Computed values

Crystal  Space group  System  measured  Functional  Remark  Result
Ag16Cu8O32P7Pt  P1  (10-1)-oriented surface  -  r2SCAN  may be polar  surface energy per unit area 0.45 J m-2
Ga3Ni4Y2  Cmce  (131)-oriented surface, treated as non-magnetic  -  r2SCAN  -  surface energy per unit area 1.52 J m-2
SiTe  Cmcm  -  -  optB86b-vdW  -  mean atomic volume 28.8 Å³/atom
Sc4Se3Tl  P6_3/mmc  -  -  r2SCAN+rVV10  -  formation enthalpy -1.47 eV/atom
TlRe3Se4Cl2  P-1  -  -  r2SCAN+rVV10  -  mean atomic volume 23.6 Å³/atom
double perovskite MgNd2O6Ti  -  (11-3)-oriented surface  -  r2SCAN  -  surface energy per unit area 1.34 J m-2
Hg2LaRh  Cmcm  -  -  r2SCAN  -  formation enthalpy -0.58 eV/atom
Mg4SSe3  R3m  Ag incorporated on the Mg sublattice  -  the study of a defect (r2SCAN+rVV10, along one configuration coordinate)  -  full width at half maximum of the defect emission at room temperature 0.34 eV; defect Huang-Rhys factor S 10.2
GeIrTi  Ima2  -  -  PBEsol  -  magnetic moment 0.00 μB/atom
SnYZr2  Cmcm  -  -  r2SCAN+rVV10  -  bulk modulus B 81 GPa
Ag16SbSe32Y15  P1  (1-11)-oriented surface  -  PBEsol  -  surface energy per unit area 0.52 J m-2
GaMn6Sn5Zr  P-6m2  -  -  r2SCAN  -  maximum magnetic moment on an individual atom 3.52 μ_B; spontaneous magnetization 0.00 T; magnitude of the spin polarization at the Fermi level 0.00 %; energetic preference for ferromagnetism over the lowest-lying alternative ordering -11 meV per magnetic atom
SiW  P2_13  (312)-oriented surface  -  r2SCAN  -  surface energy per unit area 2.60 J m-2
FeO3Ti  Cc  -  -  r2SCAN+U  -  modulus of rigidity 73 GPa; E 192 GPa
Zr2GeN  P63/mmc  (10-10) surface  -  the study of adsorption in HSE06+D4 (starting from r2SCAN's structures)  -  HSE06+D4 adsorption energy of hydrogen -0.29 eV
O15Ra4SrZr5  R-3m  (01-18)-oriented surface  -  r2SCAN  -  surface energy per unit area 1.21 J m-2
Br2ISc  C2/m  -  -  r2SCAN+rVV10  -  computed E_g^dir 2.93 eV
GeSbTi  P4/nmm  -  -  r2SCAN  -  bulk modulus B 107 GPa
defect chalcopyrite CdGa2Se4  I-4  -  bulk modulus 42 GPa (defect chalcopyrite, high-pressure X-ray diffraction)  r2SCAN+rVV10  -  bulk modulus B 41 GPa
Cu2MgSnTe4  I-42m  -  -  HSE06  -  computed band-gap energy 0.91 eV
B6Mo5  Cmmm  -  -  r2SCAN  -  elongation of the Wulff shape 1.07; flatness of the equilibrium crystal shape 1.09; average surface energy of the equilibrium crystal shape 2.362 J m-2; E_form (5 nm NP) -0.270 eV/atom; Wadell sphericity of the Wulff polyhedron 0.90
LaRuGe  P4/nmm  -  -  RPA on RPBE's orbitals, for r2SCAN's lowest face  -  surface energy γ (RPA) 0.63 J m-2
SrRh2As2  I4/mmm  (001) surface  -  the study of adsorption in HSE06 (starting from r2SCAN's structures)  -  HSE06 ΔE_ads(H) 0.53 eV; CO adsorption energy (HSE06) -0.411 eV; atomic hydrogen adsorption energy minus CO adsorption energy with the HSE06 hybrid functional 0.94 eV
CdLaNi  P-62m  -  -  r2SCAN  -  average surface energy of the equilibrium crystal shape 0.98 J m-2; Wulff area ratio A_{hkl}/A_total for the dominant form 45 %; flatness of the equilibrium crystal shape 1; elongation of the Wulff shape 1.01; Wadell sphericity of the Wulff polyhedron 0.96; E_form (5 nm NP) -0.150 eV/atom